- hexagonal DyMn2CoGe2 [P6/mmm]: GGA-PBE unit-cell parameter a 9.159 Å, lattice parameter c 3.910 Å
- trigonal CdZnO2 [P3m1]: GGA-PBEsol unit-cell parameter a 3.373 Å, lattice parameter c 5.630 Å, density 6.279 g cm⁻³, average nearest-neighbor distance ⟨dNN⟩ 2.016 Å
- orthorhombic FeCoB2 [Pmn2_1], biaxial ε∥ = -0.5%, (010) plane: GGA-PBE unit-cell parameter a 2.976 Å, unit-cell edge length b 5.349 Å, lattice parameter c 3.939 Å, density 7.225 g cm⁻³, average nearest-neighbor distance ⟨dNN⟩ 1.955 Å, minimum first-shell coordination distance d_min of Fe 2.123 Å
- BaAlBO3F2 [P-62c]: GGA-PBEsol unit-cell parameter a 4.871 Å, lattice parameter c 9.299 Å, density 4.538 g cm⁻³, average nearest-neighbor distance ⟨dNN⟩ 1.730 Å [expt.: a = 4.888, c = 9.403 Å (single crystal, 296 K, single-crystal X-ray diffraction)]
- cubic TiO2 (titanium(IV) oxide) [Fd-3m]: GGA-PBE unit-cell parameter a 8.404 Å, density 1.788 g cm⁻³, average nearest-neighbor distance ⟨dNN⟩ 1.820 Å, minimum first-shell coordination distance d_min of O 1.820 Å, longest O–X distance (X = first-shell neighbor) 1.820 Å [expt.: TiO2 (rutile, P42/mnm): density 4.23 g/cm³ (from specific gravity)]
- tetragonal Pt2NiCu9 [P4/mmm]: GGA-PBEsol unit-cell parameter a 3.636 Å, lattice parameter c 10.78 Å, density 11.89 g cm⁻³, average nearest-neighbor distance ⟨dNN⟩ 2.528 Å, minimum first-shell coordination distance d_min of Pt 2.571 Å, longest Pt–X distance (X = first-shell neighbor) 2.594 Å
- monoclinic Sn2Ge2C [Cm]: GGA-PBE unit-cell parameter a 13.09 Å, unit-cell edge length b 3.948 Å, lattice parameter c 9.984 Å, density 5.798 g cm⁻³, average nearest-neighbor distance ⟨dNN⟩ 2.288 Å, conventional unit-cell parameter β 118.8 deg
- trigonal AgIn [P3m1], [0001] axis strained uniaxially by +0.8%: r²SCAN unit-cell parameter a 3.206 Å, lattice parameter c 9.515 Å, density 8.731 g cm⁻³, average nearest-neighbor distance ⟨dNN⟩ 2.914 Å, minimum first-shell coordination distance d_min of In 2.973 Å, longest In–X distance (X = first-shell neighbor) 3.262 Å
- monoclinic Pt5Pd3Si8 [Pm]: GGA-PBEsol unit-cell parameter a 5.560 Å, unit-cell edge length b 3.563 Å, lattice parameter c 11.93 Å, density 10.68 g cm⁻³, average nearest-neighbor distance ⟨dNN⟩ 2.425 Å, conventional unit-cell parameter β 90.01 deg
- wurtzite beryllium telluride, [11-20] axis strained uniaxially by +0.75%: GGA-PBEsol unit-cell parameter a 3.954 Å, lattice parameter c 6.522 Å, density 5.113 g cm⁻³, average nearest-neighbor distance ⟨dNN⟩ 2.427 Å, minimum first-shell coordination distance d_min of Te 2.427 Å, longest Te–X distance (X = first-shell neighbor) 2.439 Å [expt.: unstrained BeTe (zincblende, F-43m): density 5.09 g/cm³ (calculated (X-ray) density)]
- Na4V2O7 [C2/m]: PBE+U unit-cell parameter a 9.884 Å, unit-cell edge length b 5.883 Å, lattice parameter c 6.741 Å, conventional unit-cell parameter β 97.30 deg
- pre-perovskite lead(II) titanate, biaxial ε∥ = +2%, (001) plane: GGA-PBEsol unit-cell parameter a 12.64 Å, lattice parameter c 3.735 Å, density 6.750 g cm⁻³, average nearest-neighbor distance ⟨dNN⟩ 1.917 Å, minimum first-shell coordination distance d_min of Ti 1.773 Å, longest Ti–X distance (X = first-shell neighbor) 1.937 Å [expt.: unstrained PbTiO3 (macedonite, tetragonal perovskite, P4mm): density 7.82 g/cm³; unstrained PbTiO3 (I4/m): a = 12.385, c = 3.82 Å (293 K, diffraction)]
- monoclinic CdZn3O4 [Cm], biaxial ε∥ = +2.25%, (001) plane: GGA-PBE unit-cell parameter a 11.13 Å, unit-cell edge length b 6.903 Å, lattice parameter c 7.962 Å, density 5.635 g cm⁻³, average nearest-neighbor distance ⟨dNN⟩ 2.041 Å, minimum first-shell coordination distance d_min of Zn 1.996 Å
- Ba3Ir2MnO9 [P63/mmc]: PBE+U unit-cell parameter a 5.851 Å, lattice parameter c 14.47 Å
- MoReS4, atomically thin sheet: GGA-PBE unit-cell parameter a 3.136 Å, unit-cell edge length b 5.558 Å, average nearest-neighbor distance ⟨dNN⟩ 2.396 Å, thickness t measured between outermost atomic centres 3.277 Å
- β-YPS, biaxial ε∥ = -1%, (100) plane: r²SCAN unit-cell parameter a 6.926 Å, unit-cell edge length b 8.903 Å, lattice parameter c 4.689 Å, density 4.052 g cm⁻³, average nearest-neighbor distance ⟨dNN⟩ 1.737 Å, minimum first-shell coordination distance d_min of O 1.619 Å [expt.: Y2Si2O7 (C2/m): a = 6.873, b = 8.97, c = 4.718 Å (298 K, on the paper's own axes); unstrained Y2Si2O7 (keiviite, monoclinic, thortveitite group, C2/m): density 4.05 g/cm³]
- orthorhombic BaSrZr2O6 [Amm2], biaxial ε∥ = +1%, (001) plane: GGA-PBEsol unit-cell parameter a 8.401 Å, unit-cell edge length b 5.942 Å, lattice parameter c 5.853 Å, density 5.721 g cm⁻³, average nearest-neighbor distance ⟨dNN⟩ 2.223 Å, minimum first-shell coordination distance d_min of Zr 2.068 Å
- monoclinic Ag2CuSn [P2_1/m], biaxial ε∥ = -1.2%, (001) plane: GGA-PBE unit-cell parameter a 4.907 Å, unit-cell edge length b 4.604 Å, lattice parameter c 6.312 Å, density 9.268 g cm⁻³, average nearest-neighbor distance ⟨dNN⟩ 2.780 Å, minimum first-shell coordination distance d_min of Sn 2.726 Å
- trigonal Ga6P5As [P3m1]: GGA-PBEsol unit-cell parameter a 3.871 Å, lattice parameter c 18.97 Å, density 4.373 g cm⁻³, average nearest-neighbor distance ⟨dNN⟩ 2.360 Å
- rhombohedral LaYAl2O6 [R32], biaxial ε∥ = -1%, (0001) plane: GGA-PBE unit-cell parameter a 5.309 Å, lattice parameter c 13.06 Å, density 5.902 g cm⁻³, average nearest-neighbor distance ⟨dNN⟩ 1.991 Å, minimum first-shell coordination distance d_min of Y 2.279 Å, longest Y–X distance (X = first-shell neighbor) 2.279 Å
- monoclinic GeSi2P4 [P2_1/m], biaxial ε∥ = -1.2%, (100) plane: GGA-PBEsol unit-cell parameter a 9.707 Å, unit-cell edge length b 3.671 Å, lattice parameter c 9.708 Å, density 2.764 g cm⁻³, average nearest-neighbor distance ⟨dNN⟩ 2.260 Å, minimum first-shell coordination distance d_min of P 2.234 Å
- Zr2CoSi2 [C2/m]: GGA-PBE unit-cell parameter a 9.939 Å, unit-cell edge length b 3.888 Å, lattice parameter c 9.463 Å, conventional unit-cell parameter β 118.5 deg
- Zn2SnGeO6 [R3], +3% uniaxial strain along [0001]: GGA-PBEsol unit-cell parameter a 5.124 Å, lattice parameter c 13.99 Å, density 6.548 g cm⁻³, average nearest-neighbor distance ⟨dNN⟩ 1.951 Å, minimum first-shell coordination distance d_min of Ge 1.902 Å, longest Ge–X distance (X = first-shell neighbor) 1.957 Å
- rhombohedral elemental bismuth, biaxial ε∥ = +1.5%, (0001) plane: GGA-PBEsol unit-cell parameter a 4.592 Å, lattice parameter c 11.43 Å, density 9.979 g cm⁻³, average nearest-neighbor distance ⟨dNN⟩ 3.096 Å, minimum first-shell coordination distance d_min of Bi 3.096 Å, longest Bi–X distance (X = first-shell neighbor) 3.451 Å [expt.: unstrained Bi (rhombohedral, R-3m): density 9.8 g/cm³ (298 K); unstrained Bi (α, rhombohedral, R-3m): a = 4.55, c = 11.862 Å (hexagonal axes)]